PBEsol run on Hf3CN (0001) [R3m] finished: surface energy per unit area = 2.2 J/m²
r2SCAN+rVV10 run on Cs4Te2Se3S [Pm] finished: net magnetization = 0.0 μB/atom
r2SCAN run on BeSb2 (001) [P41212] finished: surface energy per unit area = 0.5 J/m²
G0W0 with spin-orbit coupling run on orthorhombic SrPbO3 [Pnma] finished: theoretical band gap = 1.6 eV [measured: band gap 1.76 eV (optical)]
r2SCAN run on NbO(PO4) [Pna21] finished: electronic dielectric constant = 3.32, lowest optical phonon frequency at Γ = 21 cm^-1, highest phonon frequency at Γ with the non-analytical term correction = 1158 cm^-1, average frequency of the IR-active modes = 58 cm^-1
HSE06 run on BiBO3 [R-3c] finished: volume per atom = 13 Å3/atom [measured: BiBO3 (P21/c): volume 13.07 Å³/atom (diffraction)]
r2SCAN+rVV10 run on Mg2Zn2N2IBr (102) [Pbca] finished: surface energy per unit area = 0.8 J/m²
r2SCAN run on Pt2Sn3Sb [Pn-3m] finished: formation energy = -0.4 eV per atom
HSE06 run on NbVTe2Cl6O2F8 [Cm] finished: theoretical E_g (direct) = 4.03 eV, theoretical E_g^SOC = 4.00 eV
r2SCAN+rVV10 run on Mg3B2O2 [R-3m] finished: volume per atom = 9 Å3/atom
PBE0 run on RbSc2NbO6 [R-3] finished: theoretical E_g (direct) = 6.25 eV, theoretical E_g^SOC = 6.08 eV, density = 3.51 g/cm^3, ΔE vs. competing phases = 64 meV per atom
PBEsol run on ScZr2N3 [P-3m1] finished: net magnetization = 0.0 μB/atom
r2SCAN+rVV10 run on Ni2Ir2Cu [C2/m] finished: bulk modulus K = 260 GPa
HSE06+D3 run on monoclinic InSe finished: volume per atom = 25 Å3/atom
PET-OMAD, anharmonic (SCPH), static frequency at 300 K, on a structure that the potential relaxed and DFT didn't run on Ag2HgGeSe3S [Cm], temperature: 300 finished: lowest static optical phonon frequency at Γ (SCPH, ML potential, 300 K) = 21 cm^-1
r2SCAN+rVV10 run on NdOF [F-43m] (remark: 4f moments left out) finished: net magnetization = 0.0 μB/atom
HSE06 with spin-orbit coupling run on K2Na2Sr2Hg2BiSbAs2 [Pm] finished: HSE06 band gap including spin-orbit coupling = 0.12 eV, VB-edge spin splitting Δ_v from HSE06 = 180 meV, HSE06 k-linear spin-splitting coefficient at the VBM = 3.93 eV Å, Rashba contribution to the spin texture at the valence band edge (HSE06) = 49 %, HSE06 VB-edge uniaxial spin fraction = 100 %, overall uniaxial spin fraction at the valence band maximum in HSE06 = 65 %
PBEsol run on Nb2V3Al [R-3m] finished: volume per atom = 15 Å3/atom
r2SCAN run on CaNb2O6 (10-11) [P-3] finished: E_vac − E_VBM = 7.5 eV
r2SCANh run on LiMg6InO8 [Fm-3m] finished: net magnetization = 0.0 μB/atom
r2SCAN run on Li2Ti3Pt2AuIn3 [I-4m2], (101) surface (remark: may be polar) finished: surface energy per unit area = 1.6 J/m²
r2SCAN run on Ba2PbTiO6 [P4mm], (110) surface finished: surface energy per unit area = 1.2 J/m²
AMSET without the carriers' screening of phonons (r2SCAN's bands fitted to HSE06's, with spin-orbit coupling) run on Se8S [P1], temperature: 600, bands: hse06, carriers: holes, doping: 19 finished: Seebeck coefficient calculated with AMSET at 600 K and a hole concentration of 10¹⁹ cm⁻³ = 490 μV K⁻¹, AMSET power factor S²σ at optimal hole doping at 600 K = 25.4 μW/(cm K²), AMSET best-axis power factor S²σ at optimal hole doping at 600 K = 36.4 μW/(cm K²), AMSET p-type PF_best/PF_worst at 600 K and the optimal doping for the best axis = 1.8, maximum p-type thermoelectric figure of merit at 600 K (assumed κ_L) = 1.00
r2SCAN run on Ta2BeB2 (221) [P4/mbm] finished: surface energy per unit area = 3.1 J/m²
HSE06 run on CuHg2GaTe4 [I-42m] finished: volume per atom = 31 Å3/atom
r2SCAN+rVV10 run on ZnAs2 [P21/c] finished: formation energy = -0.2 eV per atom [measured: formation enthalpy -73.61 kJ/mol, or -0.2543 eV/atom (emf of a molten-salt cell)]
r2SCAN run on MoRe3CN [P3m1] finished: net magnetization = 0.0 μB/atom
r2SCAN run on Cu2HfTe3 (11-1) [Cc] finished: surface energy per unit area = 0.1 J/m²
r2SCAN+U run on Y2MoO6 [P2/c] finished: formation energy = -3.2 eV per atom
r2SCAN+U run on MnTi2O5 [P-1] finished: formation energy = -3.0 eV per atom
r2SCAN+rVV10 run on Rb2BaSnTe4 [P21/c] finished: formation energy = -1.2 eV per atom
r2SCAN+rVV10 run on In3Se2 [R-3m] finished: formation energy = -0.5 eV per atom